{"formula": "CsInBiH", "sg": "P3m1", "xc": "r2SCAN+D3(BJ)-ATM", "ΔE_f [eV/atom]": -0.36}
{"formula": "CsTlGeCl5Br", "sg": "Imm2", "xc": "r2SCANh", "calculated lowest direct bandgap [eV]": 2.853}
{"formula": "zinc-blende ZnS", "case": "under uniaxial strain of -3% in the [001] direction", "xc": "HSE06+BSE", "index of refraction at 589 nm (excitons included)": 2.646, "experimental value": "unstrained ZnS (zincblende, F-43m): refractive index 2.37 (average index)"}
{"formula": "rock-salt indium nitride", "sg": "Fm-3m", "case": "under uniaxial strain of -1% in the [111] direction", "xc": "PET-OMAD-S (machine-learned potential)", "remark": "without LO-TO splitting", "highest optical phonon frequency at Γ [cm-1]": 300, "experimental value": "InN (F-43m): highest zone-centre phonon 457 cm⁻¹ (film, Raman scattering)"}
{"formula": "monoclinic zirconia", "sg": "P21/c", "xc": "rMS-RPBEl", "atomic volume [Å^3/atom]": 12.1, "experimental value": "volume 11.72 Å³/atom (diffraction)"}
{"formula": "C7Ge4Si", "sg": "P3m1", "xc": "GGA-PBEsol", "DOS within ~0.4 eV of E_F [states/eV per atom]": 0.113}
{"formula": "Li2SnGeSe2S2", "sg": "Cm", "xc": "SevenNet-l3i5 (machine-learned potential)", "ΔE_f [eV/atom]": -0.73}
{"formula": "LaPdSi", "sg": "P-6m2", "case": "+2.4% uniaxial strain along [1-100]", "xc": "HISS+SOC", "DOS within ~0.2 eV of E_F [states/eV per atom]": 0.535, "mean Fermi speed [10⁵ m/s]": 5.276, "energy relative to the unstrained structure [meV per atom]": 3.366, "axial stress under uniaxial loading (tensile positive) [GPa]": 1.847}
{"formula": "CaAg4P2", "sg": "Cmmm", "case": "biaxially strained by -1.6% in the (001) plane", "xc": "GGA-PBEsol", "DOS within ~0.2 eV of E_F [states/eV per atom]": 0.237, "energy relative to the unstrained structure [meV per atom]": 4.148, "half-trace of the in-plane stress tensor (compression negative) [GPa]": -2.481}
{"formula": "CsZn4BiAs2", "sg": "P4/mmm", "case": "pressurized to 0.5 GPa", "xc": "HSE", "remark": "without LO-TO splitting", "highest optical phonon frequency at Γ [cm-1]": 219}
{"formula": "KAs4O6I", "sg": "P6/mmm", "xc": "r²SCAN", "remark": "without LO-TO splitting", "highest optical phonon frequency at Γ [cm-1]": 795}
{"formula": "Ti4V2C3", "sg": "P31m", "xc": "r²SCAN", "DOS within ~0.2 eV of E_F [states/eV per atom]": 1.027}
{"formula": "BaTaNbO6", "sg": "Cm", "xc": "MACE-MPA-0 (machine-learned potential)", "atomic volume [Å^3/atom]": 16.3}
{"formula": "Mg3CdSe4", "sg": "R-3m", "case": "fixed Mg3ZnSe4 cell", "xc": "revPBE0+SOC", "calculated lowest direct bandgap [eV]": 3.103}
{"formula": "MgCdO2", "sg": "R3m", "xc": "GGA-PBEsol", "ΔE_f [eV/atom]": -1.79}
{"formula": "GaBP2", "sg": "P3m1", "xc": "GGA-PBEsol", "calculated bandgap [eV]": 0.24}
{"formula": "TiRuFeGe", "sg": "F-43m", "case": "under uniaxial strain of +1.5% in the [001] direction", "xc": "GGA-PBEsol", "minimum optical phonon frequency ω_min at the Γ point (imaginary modes negative) [cm-1]": 218.0}
{"formula": "fergusonite lutetium niobate", "case": "+2% biaxial strain parallel to (001), zero out-of-plane strain", "xc": "GGA-PBEsol", "energy relative to the unstrained structure [meV per atom]": 9.311, "half-trace of the in-plane stress tensor (compression negative) [GPa]": 5.987}
{"formula": "AlBN2", "sg": "P-4m2", "xc": "PBEsol on HSE06 bands + SOC", "μ_n (directional avg., T = 300 K) [cm2/V·s]": 460.8, "electron mobility in the ab plane at 300 K [cm2/V·s]": 463.1, "electron mobility μ_e in the c direction at 300 K [cm2/V·s]": 456.3}
{"formula": "InAlSb2", "sg": "R3m", "case": "biaxially strained by -0.75% in the (0001) plane", "xc": "GGA-PBEsol", "energy relative to the unstrained structure [meV per atom]": 1.335, "half-trace of the in-plane stress tensor (compression negative) [GPa]": -0.776}
{"formula": "Pb4GeSn3", "sg": "Cmm2", "xc": "HSE", "atomic volume [Å^3/atom]": 36.6}
{"formula": "BaAgAsO4", "sg": "Cmcm", "xc": "LDA", "remark": "doubtful: it includes the strain energy of another functional's geometry", "ΔE_f [eV/atom]": -1.82}
{"formula": "Ti6HfNb2In3", "sg": "Cmmm", "case": "biaxially strained by -1.2% in the (001) plane", "xc": "PET-OMat-S (machine-learned potential)", "remark": "without LO-TO splitting", "highest optical phonon frequency at Γ [cm-1]": 245}
{"formula": "Ti3Al (trititanium aluminide)", "sg": "P63/mmc", "xc": "LDA", "atomic volume [Å^3/atom]": 15.7, "experimental value": "volume 16.72 Å³/atom (300 K, diffraction)"}
{"formula": "In3Al2Sb2As3", "sg": "R3m", "xc": "HSE", "atomic volume [Å^3/atom]": 28.7}
{"formula": "TeO3", "sg": "R-3c", "case": "-4.5% biaxial strain in the (11-20) plane", "xc": "MACE-MPA-0 (machine-learned potential)", "atomic volume [Å^3/atom]": 11.3, "experimental value": "unstrained TeO3 (R-3c): volume 11.35 Å³/atom (diffraction)"}
{"formula": "delafossite AgInO2", "sg": "R-3m", "case": "+2% uniaxial strain along [11-20], other dimensions held", "xc": "MACE-MPA-0 (machine-learned potential)", "energy relative to the unstrained structure [meV per atom]": 2.529, "axial stress under uniaxial loading (tensile positive) [GPa]": 2.566}
{"formula": "LaCoAs", "sg": "I41md", "xc": "HSE", "stiffness matrix element C44 [GPa]": 53.48, "maximum spin magnetic moment on a single atom [Bohr magnetons]": 1.722, "isotropic Poisson ratio (VRH)": 0.229, "polycrystalline longitudinal elastic wave velocity v_l [km/s]": 4.820, "speed of sound (shear waves, polycrystal) [km/s]": 2.859, "Debye temperature from elastic constants [K]": 338.2}
{"formula": "trigonal Se", "sg": "P3121", "case": "+2.25% shear strain between [0001] and [1-100]", "xc": "r2SCAN+D3(BJ)", "minimum optical phonon frequency ω_min at the Γ point (imaginary modes negative) [cm-1]": 106.9}
{"formula": "Sc2InAl2N5", "sg": "C2/m", "xc": "r²SCAN", "ΔE_f [eV/atom]": -1.31}
{"formula": "Sr3CaSe8", "sg": "P2", "case": "under uniaxial strain of +0.8% in the [001] direction", "xc": "GGA-PBEsol", "remark": "without LO-TO splitting", "highest optical phonon frequency at Γ [cm-1]": 231}
{"formula": "RbTaF6 (rubidium hexafluorotantalate)", "sg": "Fm-3m", "case": "under uniaxial strain of +1% in the [111] direction", "xc": "GGA-PBEsol", "static relative permittivity": 3.6}